DFT results

PBEsol gives ordered Ba0.5Sr0.5I2 in #166 a total (electronic + ionic) dielectric constant of 9.
HSE06 gives In2B5N6P in #160 a theoretical Eg of 0.0 eV.
In the lab, unstrained IrO2 (P42/mnm) shows a density of 11.7 g/cm³. In the lab, unstrained IrO2 (rutile, P42/mnm) shows a = 4.49, c = 3.14 Å. r2SCAN gives rutile-type IrO2 ([001] axis strained uniaxially by -3%) a unit-cell parameter a of 4.537 angstrom, a unit-cell parameter c of 3.067 angstrom, a ρ of 11.79 g/cm3, an average distance from each atom to its closest neighbor of 1.958 angstrom, a d_min(Ir–first shell) of 1.958 angstrom and a longest Ir bond length in the first coordination shell of 1.978 angstrom.
r2SCAN gives ordered Mg0.4Zn0.6 in #166 an incompressibility of 54 GPa.
r2SCAN gives In3Al2NAs4 in #44 a density of states N(E) averaged over approximately EF ± 0.2 eV of 0.017 states/eV per atom.
HSE06 predicts that CaRhZn2 in #160 has a density of states N(E) averaged over approximately EF ± 0.2 eV of 0.344 states/eV per atom and an average electron speed at the Fermi level of 6.246 10⁵ m/s.
r²SCAN+SOC predicts that VPtAl2 in #123 has a density of states N(E) averaged over approximately EF ± 0.2 eV of 0.587 states/eV per atom and an average electron speed at the Fermi level of 3.691 10⁵ m/s.
revPBE0 gives ordered AgGaS1.5Te0.5 in #5 ((010) plane strained biaxially by -1.5%) a lowest ω_opt(Γ) (< 0 if imaginary) of 34.18 cm^-1.
PBEsol gives WCuNi2 in #119 a density of states N(E) averaged over approximately EF ± 0.2 eV of 0.931 states/eV per atom, an average electron speed at the Fermi level of 2.181 10⁵ m/s, a GH of 69.64 GPa, an aggregate Young's modulus Y (VRH) of 191.4 GPa, a C11 of 324.0 GPa and a C12 of 217.1 GPa.
Experimentally, SnSe2 (P-3m1) has a volume of 25.64 Å³/atom (diffraction). r²SCAN+rVV10 predicts that 1T-SnSe2 in P-3m1 has an atomic volume of 26 A^3/atom.
HSE06 gives Cs2Ag2HfSeS3 in #1 an atomic volume of 31 A^3/atom.
WC predicts that In6As5Sb in P-4m2 (remark: doubtful: it includes the strain energy of another functional's geometry) has a heat of formation of -0.2 eV/atom.
SCAN gives PtPbS in #29 a density of states N(E) averaged over approximately EF ± 0.4 eV of 0.100 states/eV per atom.
PBEsol predicts that Mg3Cd3S4Se2 in P4mm has an incompressibility of 76 GPa.
PBEsol gives ordered ZnGa0.5Al1.5O4 in #166 (+2.4% equibiaxial strain in (0001), other strain components zero) a theoretical minimum direct band gap of 3.183 eV.
SevenNet-l3i5 (machine-learned potential) predicts that PdPtSb2 in #164 has an atomic volume of 21 A^3/atom.